| Formula | Space group | System | Method | Volume [Å³/atom] | lab value |
|---|---|---|---|---|---|
| Li3Cr2Zn3 | P4mm, tetragonal | biaxial ε∥ = +1.5%, (001) plane | GGA-PBE | 16 | - |
| PbZrO3 | Amm2 | -2.4% uniaxial strain along [100] | PET-OMAD-S+D3(BJ) (machine-learned potential) | 14 | unstrained PbZrO3 (Amm2): volume 14.36 Å³/atom (diffraction) |
| RbNaH2O2 | Pm, monoclinic | - | SevenNet-0 (machine-learned potential) | 17 | - |
| LuTaO4 | Cmmm | - | MACE-MPA-0 (machine-learned potential) | 13 | LuTaO4 (P2/c): volume 11.92 Å³/atom (diffraction) |